DFT results

Measurements on FePS3 (C2/m) find an ordered moment of 4.52 μB (monoclinic layered, single crystal, for Fe, 2 K, single-crystal neutron diffraction). We ran HSE06 on FePS$_{3}$ (space group No. 12) and found that its spin magnetic moment of Fe is 3.57 μB.

Experimentally, CMgNi3 (Pm-3m) has a Debye temperature of 280 K (polycrystal, calorimetric, relaxation calorimetry). We ran optB86b-vdW on perovskite CMgNi$_{3}$ and found that its longitudinal wave velocity v$_{l}$ is 6.32 km/s, its shear sound velocity is 2.95 km/s and its Debye temperature T$_{D}$ is 432 K.